Calculated properties

With HSE06, we obtain for YC3O6H3 (R3m) a calculated smallest direct gap of 5.712 eV.
Calculations on K4ZnAsP (R3m) (uniaxial [11-20] strain of +3%) with revPBE yield a calculated smallest direct gap of 1.036 eV.
When TiO2 (I41/amd) is measured, the smallest direct gap is 3.5 eV (anatase). With GW (G₀W₀@PBEsol), we obtain for titania (anatase) a calculated smallest direct gap of 3.960 eV.
Calculations on InPO4 (P3121) with r²SCAN yield a calculated smallest direct gap of 3.905 eV.
In the lab, MgZnO2 (alloy, P63mc) shows a band gap of 4.5 eV (film). With PBEsol, we obtain for magnesium zinc oxide (MgZnO2) (P4/mmm) a calculated smallest direct gap of 3.169 eV.
Calculations on AlBP2 (R3m) with HSE06 yield a calculated smallest direct gap of 2.374 eV.
Calculations on a freestanding sheet of ScBiSe2Te with MS2 yield a calculated smallest direct gap of 0.853 eV.
As measured, AgBiI4 (alloy, Fd-3m) has a smallest direct gap of 1.8 eV (film, UV-vis absorption). With r²SCAN, we obtain for AgBiI4 (silver bismuth tetraiodide) (Imma) a calculated smallest direct gap of 1.532 eV.
Calculations on lithium scandium sulfide (LiScS2) (R3m) with PBE yield a calculated smallest direct gap of 2.638 eV.
Experimentally, BN (hexagonal (layered), P63/mmc) has a smallest direct gap of 6.42 eV (film, 300 K, photocurrent excitation spectroscopy). With HSE03, we obtain for cubic boron nitride a calculated smallest direct gap of 10.25 eV.
With HSE06@PBE, we obtain for InBAl2P4 (Pmm2) a calculated smallest direct gap of 1.319 eV.
With MS2, we obtain for InGaPSb (Pmm2) (biaxial ε_∥ = -2.4%, (100) plane) (remark: doubtful: the gap is so narrow that the bands may be crossed or inverted) a calculated smallest direct gap of 0.129 eV.
Calculations on CsSrF3 (cesium strontium fluoride) (Pm-3m) with PBEsol yield a calculated smallest direct gap of 6.301 eV.
In experiments on BaSrTi2O6 (alloy, Pm-3m), the smallest direct gap is 3.96 eV (film, optical transmittance). With HSE03, we obtain for BaSrTi2O6 (BST50) (P4mm) a calculated smallest direct gap of 3.084 eV.
With GFN1-xTB (tight binding), we obtain for SnSi4C5 (I-4m2) (biaxial ε_∥ = +1.5%, (001) plane) a calculated smallest direct gap of 2.098 eV.
Calculations on a freestanding sheet of HfSnSeS3 with LDA (VWN) (remark: doubtful: the gap is so narrow that the bands may be crossed or inverted) yield a calculated smallest direct gap of 0.099 eV.
Calculations on zirconium titanium oxide (ZrTi3O8) (P2/m) with GW (G₀W₀@PBE) yield a calculated smallest direct gap of 3.512 eV.
With PBE, we obtain for Ba2SrTi3O9 (P4/mmm) (-0.5% uniaxial strain along [001]) a calculated smallest direct gap of 1.994 eV.
With HSE06, we obtain for lithium tin molybdenum oxide (Li2SnMoO6) (R-3) (biaxial ε_∥ = -1.5%, (0001) plane) a calculated smallest direct gap of 4.115 eV.
Measurements on CuI (γ, F-43m) find a band gap of 3.1 eV (direct). Calculations on wurtzite cuprous iodide with HSE06 yield a calculated smallest direct gap of 2.666 eV.
With HSE06, we obtain for LaAlGa2O6 (R3) (on the lattice of InAlGa2O6) a calculated smallest direct gap of 5.456 eV.
Calculations on indium gallium aluminum nitride (InGaAlN3) (P3m1) (biaxial ε_∥ = -0.75%, (11-20) plane) with PBE yield a calculated smallest direct gap of 1.836 eV.
When Al0.75Ga0.25N (alloy, wurtzite, P63mc) is measured, the band gap is 5.25 eV (film, 300 K, deep-UV photoluminescence). Calculations on GaAl3N4 (P-43m) (at 16 GPa) with HSE06 yield a calculated smallest direct gap of 4.728 eV.
With PBE+D3(BJ), we obtain for SiCO4 (Cmmm) (under 2 GPa pressure) a calculated smallest direct gap of 2.363 eV.